First-principles data

| Formula | Symmetry | Case | Theory | Remark | Calculated maximum bandgap in the neighbourhood of the Fermi energy [eV] | Calculated highest occupied to lowest unoccupied eigenvalue gap [eV] | measured |
|---|---|---|---|---|---|---|---|
| InGaO₃ | R32, #155 | neutral Ga self-interstitial, supercell size: 40 atoms | PBE | - | 0.902 | 0.000 | undoped InGaO3 (β-Ga2O3 type, C2/m): band gap 3.3 eV (approximate) |
| vacancy-ordered double perovskite Cs₂TeCl₆ | - | - | PBE | - | 2.754 | 2.754 | optical gap 2.51 eV (powder, optical absorption edge) |
| SnSi₄C₅ | P3m1, #156 | substitutional In impurity at the Sn site, site fraction 1/4 | LDA | - | 0.785 | 0.000 | - |
| In₂Ga₃AlAs₆ | P1, #1 | - | HSE06+D3(BJ) | - | 1.093 | 1.093 | - |
| Hf₂ZrS₄Se₂ | C2/m, #12 | - | PBE0@PBE | - | 2.063 | 2.063 | - |
| YSc₂InN₄ | P2/m, #10 | - | HSE06 | - | 1.873 | 1.873 | - |
| Li₂TaNbO₆ | R3, #146 | substitutional W impurity at the Ta site, site fraction 1/4 | PBE0 | - | 3.867 | 0.000 | - |
| sodalite-type Ca₄Al₆O₁₃ | - | neutral O-site vacancy (4-fold site), supercell size: 46 atoms | HSE06@PBE | - | 3.761 | 1.952 | - |
| GaAl₆BP₈ | P4̄2m, #111 | neutral P-site vacancy (next to 1 B), supercell size: 32 atoms | PBEsol+D3(BJ) | doubtful: the moment doesn't fit the electron count, so bands are partly filled on this k-mesh | 0.935 | 0.000 | - |
| In₄AsP₃ | P4̄3m, #215 | - | r2SCAN | - | 0.781 | 0.781 | - |
| Sn₂GeSi₅ | Cmm2, #35 | neutral Ge on the Sn site, supercell size: 32 atoms | HSE06@PBE | - | 0.687 | 0.687 | - |
| Al₃PAs₂ | P3m1, #156 | +1.2% biaxial strain in the (0001) plane ({111} of the parent cubic lattice) | PBE+D3 | - | 1.420 | 1.420 | - |
| Cd₃ZnSSe₃ | R3m, #160 | neutral Zn-site vacancy, supercell size: 32 atoms | vdW-DF-cx | doubtful: the moment doesn't fit the electron count, so bands are partly filled on this k-mesh | 0.917 | 0.000 | - |
| Cd₂SeTe | R3m, #160 | substitutional Hg impurity at the Cd site (next to 1 Se and 3 Te), site fraction 1/14 | HSE06@PBE | - | 0.759 | 0.759 | - |
| Ga8Se5S3 | P3m1 | neutral Ga interstitial, 48-atom cell | r2SCAN+D3(BJ) | - | 1.347 | 0.000 | - |
| SnSi5C6 | P3m1 | N substituting for C (site 6 of 6), 16.7% N | PBE | doubtful: the moment doesn't fit the electron count, so bands are partly filled on this k-mesh | 0.786 | 0.000 | - |